Simulation summary

Calculations on ZrPdSi (P-62m) with PBEsol yield a frequency of the lowest Γ-point optical mode (negative values denote imaginary frequencies) of 97.52 cm-1.
Calculations on the (001) surface of Li2TeS3 (P21/c) (3.8 Å film) with HSE06 yield an electron affinity of 3.55 eV.
With HSE06, we obtain for Ge_Sn⁰ (site 3 of 6) in monoclinic ordered Sn0.375Ge0.4375Si0.1875 (No. 6) (supercell of 32 atoms) a calculated E_gap (HOMO-LUMO) of 0.000 eV.
Calculations on an ultrathin sheet of monoclinic PdV2Te6 (No. 12) (1-layer slab) with r2SCAN+rVV10 (remark: doubtful: it includes the strain energy of another functional's geometry) yield a heat of formation of -0.30 eV per atom.
With r2SCAN, we obtain for Au_Zn⁰ in orthorhombic Mg3Au2Zn2 (No. 65) (28-atom simulation cell, with respect to the elemental phases) a formation enthalpy of -0.78 eV.
With HSE06, we obtain for orthorhombic Pt4LiCu11 (No. 47) (middle dopant–dopant configuration) (remark: doubtful: it includes the strain energy of another functional's geometry) a pair interaction energy (negative = attractive) of 0.057 eV.
Calculations on tetragonal K2SCl4Br2(101) (No. 87) (t_film = 17.0 Å) with MS1 yield an electron affinity of 4.05 eV.
With r2SCAN, we obtain for Fe_Cr⁰ in monoclinic KFeCr2O8 (No. 12) (supercell of 36 atoms) (remark: not the ground state) an average outward displacement of the defect's nearest neighbors of 0.003 Å and a displacement d_max of the most displaced host atom of 0.028 Å.
Calculations on tetragonal Ni4BC (No. 97) with r2SCAN yield an electronic density of states near the Fermi level (within about 0.4 eV) of 0.552 states/eV per atom and a ΔH_mix relative to Ni2B (I4/mcm) and Ni2C (I4/mcm) of 7.991 meV/atom.
Calculations on the (11-20) surface of SrMgPt2Si2 (P-3m1) (8.5 Å film) with r2SCAN yield a mean distance to the closest neighbouring atom of 2.583 Å, a slab thickness between the outermost nuclei of 6.419 Å and a shortest interatomic distance of 2.346 Å.
Calculations on the (11-20) surface of Hf2ZnN (R-3m) (6.4 Å film) with r2SCAN yield an electron work function of 3.28 eV.
Calculations on cubic MnRh2Ga(110) (No. 225) (t_film = 4.2 Å) with PBEsol (remark: doubtful) yield a total magnetic moment per atom of 1.05 μ_B/atom.
Calculations on rhombohedral WCo(10-10) (No. 166) (t_film = 3.9 Å) with r2SCAN yield an electron work function of 4.42 eV.
Calculations on Pd substituting for In in PtIn2 (Fm-3m) (1 in 16) with optB88-vdW (remark: doubtful: it includes the strain energy of another functional's geometry) yield a substitution energy E_sub of 0.37 eV.
Calculations on cubic TiRh3 (No. 221) with r2SCAN+SOC yield a V/N of 14.0 Å^3/atom. Experimentally, it has a volume of 13.96 Å³/atom (diffraction).
With optPBE-vdW, we obtain for Se substituting for Cu in stannite Cu2CdSiTe4 (I-42m) (1 in 8) (remark: doubtful: it includes the strain energy of another functional's geometry) a substitution energy E_sub of 1.60 eV.
Calculations on S_Se in monoclinic KGaSe2 (No. 15) (site fraction 1/16) with r2SCAN yield a calculated widest DOS gap near the Fermi level EF of 2.982 eV and a calculated E_gap (HOMO-LUMO) of 2.982 eV.
With PBEsol, we obtain for rhombohedral Pd3Au3Ag3In5Sn (No. 146) a V/N of 19.5 Å^3/atom.
With r2SCAN, we obtain for rhombohedral Ta6MnAl6 (No. 166) (remark: not the ground state) a unit cell dimension a of 5.118 Å and a cell parameter along the c axis of 27.36 Å.
Calculations on Vac_Al⁰ (site 2 of 2) in tetragonal W2Al5 (No. 127) (42-atom supercell, W-rich conditions) with HSE06 (remark: doubtful: it includes the strain energy of another functional's geometry) yield a formation enthalpy of 1.83 eV.
With r2SCAN, we obtain for Zn_Ag in orthorhombic K2AgSb (No. 63) (site fraction 1/8) (remark: doubtful) a substitution energy E_sub of 0.85 eV.
With r2SCAN+D4, we obtain for As_Al⁰ (site 7 of 7) in rhombohedral Al7P4As2Sb (No. 160) (56-atom simulation cell, with respect to the elemental phases) a formation enthalpy of 2.78 eV.
Calculations on orthorhombic SrCa2Te3(010) (No. 71) (t_film = 9.6 Å) with SCAN+rVV10 (remark: doubtful: it includes the strain energy of another functional's geometry) yield a surface energy of 0.42 J m⁻².
With PBEsol, we obtain for Vac_Sc⁰ (next to 3 Rh, 1 Sc and 12 Zn) in monoclinic Sc3RhZn8 (No. 8) (supercell of 36 atoms) an electronic density of states near the Fermi level (within about 0.4 eV) of 0.556 states/eV per atom.